| Compound | Space group | System | Method | Remark | Result | observed |
|---|---|---|---|---|---|---|
| RbNa<sub>2</sub>Bi | Fm-3m, No. 225 | - | WC | - | bulk modulus K 17 GPa | - |
| La<sub>5</sub>SbBi<sub>4</sub> | I4/m, No. 87 | - | HSE06 | - | N(E) within ~0.2 eV of E<sub>F</sub> 0.076 states/eV per atom | - |
| CsNaInBi | R3m | - | PET-OMAD-S (machine-learned potential) | - | V/N 40.5 Å3/atom | - |
| Al<sub>3</sub>N<sub>2</sub>P | Cmc2<sub>1</sub>, No. 36 | - | mBJ | doubtful | reciprocal of the direction-averaged inverse hole effective mass 2.041 m_0 | - |
| Sr4CaZn | P4/mmm | - | r2SCAN | - | a 4.030 Å; cell length c 16.45 Å; density 2.834 g/cm3; ⟨d<sub>NN</sub>⟩ 3.714 Å; shortest Ca nearest-neighbour distance 4.030 Å; largest Ca–ligand distance in the first coordination shell 4.151 Å | - |
| Al6MoO12 | R-3 | - | r2SCAN | - | calculated E<sub>g</sub> 2.74 eV | - |
| Ti<sub>6</sub>ZnGa | Pm-3, No. 200 | +4.5% biaxial (001) strain at constant perpendicular cell length | SOGGA | - | N(E) within ~0.2 eV of E<sub>F</sub> 1.000 states/eV per atom; strain energy 51.61 meV per atom; average in-plane stress (tensile positive) 11.35 GPa | - |
| CaLaZn | I4mm, No. 107 | ε_[100] = -1.6%, uniaxial | PBEsol | - | N(E) within ~0.2 eV of E<sub>F</sub> 0.801 states/eV per atom; Fermi-surface average of v<sub>F</sub> 2.978 10⁵ m/s; strain energy 1.232 meV per atom; uniaxial stress (tension positive) -0.779 GPa | - |
| C<sub>18</sub>H<sub>22</sub>As<sub>2</sub>O<sub>4</sub> | P-1, No. 2 | - | LDA | - | m<sub>e</sub>* 3.05 m_0 | - |
| KAgHgS<sub>2</sub> | C2/m, No. 12 | ε<sub>biax</sub> = +3% in the (010) plane | PBEsol | - | strain energy 4.347 meV per atom; average in-plane stress (tensile positive) 0.856 GPa | - |
| Hf<sub>2</sub>W<sub>7</sub> | P-3m1, No. 164 | - | SCAN | - | N(E) within ~0.2 eV of E<sub>F</sub> 0.660 states/eV per atom | - |
| monoclinic C12H8AgN5O3 | C2 | pressure: 4 GPa | r2SCAN+D3(BJ) | without LO-TO splitting | highest optical phonon frequency at Γ 3270 cm-1 | - |
| Co<sub>2</sub>AlSi<sub>2</sub> | P-3m1, No. 164 | - | r2SCAN+rVV10 | - | V/N 12.0 Å3/atom | - |
| BaPb<sub>2</sub>Te<sub>3</sub> | P-3m1, No. 164 | - | DD-r2SCANH | - | calculated E<sub>g</sub> 1.84 eV | - |
| MgCu2SiTe3S | Pc | - | PBEsol+D3(BJ) | doubtful | reciprocal of the direction-averaged inverse hole effective mass 0.421 m_0 | - |
| K2TeBrCl5 | I4mm | -2.4% uniaxial strain along [100] | r2SCAN | - | V/N 29.9 Å3/atom | - |
| Rh4AuMg3 | I41/amd | at 2.5 GPa | LDA | - | N(E) within ~0.4 eV of E<sub>F</sub> 0.857 states/eV per atom | - |
| MnPt<sub>7</sub>Si<sub>2</sub> | I4/mmm, No. 139 | uniaxial [001] strain of -3%, laterally clamped | PET-OMat-S (machine-learned potential) | - | strain energy 13.45 meV per atom; uniaxial stress (tension positive) -9.662 GPa | - |
| CrGe2F6 | P-1 | - | revPBE0 | - | calculated E<sub>g</sub> 4.27 eV | - |
| iron platinum | R-3m, No. 166 | - | RPA@PBEsol | doubtful: it includes the strain energy of another functional's geometry | heat of formation -0.24 eV per atom | FePt (P4/mmm): formation enthalpy = -46 kJ/mol, or -0.2384 eV/atom (high-temperature direct synthesis calorimetry) |
| chalcopyrite CdSnAs2 | I-42d | - | HSE06 | - | V/N 28.3 Å3/atom | - |
| RuRhCo6 | Pmm2 | -1% biaxial strain in the (001) plane | PBEsol | - | a 2.524 Å; length of lattice vector b 7.910 Å; cell length c 4.449 Å; density 10.42 g/cm3; ⟨d<sub>NN</sub>⟩ 2.430 Å; shortest Rh nearest-neighbour distance 2.519 Å | - |
| La3GeN | Pm-3m | - | rMS-RPBEl | - | heat of formation -0.87 eV per atom | - |
| CsCl-type PdAl | - | ε_[111] = -0.5%, uniaxial | rev-vdW-DF2 | - | N(E) within ~0.2 eV of E<sub>F</sub> 0.316 states/eV per atom; Fermi-surface average of v<sub>F</sub> 10.52 10⁵ m/s; strain energy 0.260 meV per atom; uniaxial stress (tension positive) -1.153 GPa | - |
| Zr2Ir3CuSi4 | P-4m2 | +3% biaxial strain in the (001) plane, other dimensions held | MACE-MPA-0 (machine-learned potential) | - | strain energy 28.59 meV per atom; average in-plane stress (tensile positive) 9.051 GPa | - |
| SnZn<sub>5</sub>S<sub>2</sub>Se<sub>4</sub> | C2/m, No. 12 | - | r2SCAN | - | density 5.493 g/cm3; ⟨d<sub>NN</sub>⟩ 2.489 Å; a 15.88 Å; length of lattice vector b 3.884 Å; cell length c 8.312 Å; interaxial angle β in the conventional cell 103.1 degrees | - |
| TaRh<sub>2</sub>Al | P4/mmm, No. 123 | - | HSE06 | - | heat of formation -1.02 eV per atom | - |
| TmZnSn | P6<sub>3</sub>/mmc, No. 194 | constrained to the TmZnAl lattice | r2SCAN | doubtful: the run may have ended in a false, metastable or unconverged electronic or spin state | magnetic moment 0.50 μB/atom | - |
| Hg<sub>7</sub>Cu | Fmmm, No. 69 | - | LDA (VWN) | - | calculated E<sub>g</sub> 0.00 eV | - |
| B1 hafnium(III) nitride | - | ε_[111] = -1.2%, uniaxial | PBEsol | - | N(E) within ~0.2 eV of E<sub>F</sub> 0.300 states/eV per atom; Fermi-surface average of v<sub>F</sub> 10.86 10⁵ m/s; strain energy 1.795 meV per atom; uniaxial stress (tension positive) -4.029 GPa | - |
| CH<sub>6</sub>F<sub>6</sub>N<sub>3</sub>As | R-3m, No. 166 | at 3 GPa | rVV10 | - | V/N 8.6 Å3/atom | - |
| In<sub>2</sub>Al<sub>3</sub>P<sub>5</sub> | R3m, No. 160 | - | PBEsol | - | calculated E<sub>g</sub> 1.20 eV | - |